First-principles data

Within PBEsol, zinc-blende CdS (space group No. 216) (uniaxially strained by +3% along [001]) (remark: doubtful) is found to have a mean electronic relative permittivity of 6.512 and a long-wavelength refractive index (mean over directions) of 2.552. Measurements on unstrained CdS (hawleyite, F-43m) find a refractive index of 2.5 (at 589 nm). Measurements on unstrained CdS (zincblende, F-43m) find an electronic permittivity of 5.27. tetragonal AgGaS2 (under 4 GPa pressure) was studied in PBEsol (remark: doubtful), where its mean electronic relative permittivity equals 7.525 and its long-wavelength refractive index (mean over directions) equals 2.743. Experiment gives AgGaS2 (I-42d) at ambient pressure an electronic permittivity of 5.7 (optical reflectivity). Experiment gives AgGaS2 (chalcopyrite, I-42d) at ambient pressure a refractive index of 2.4.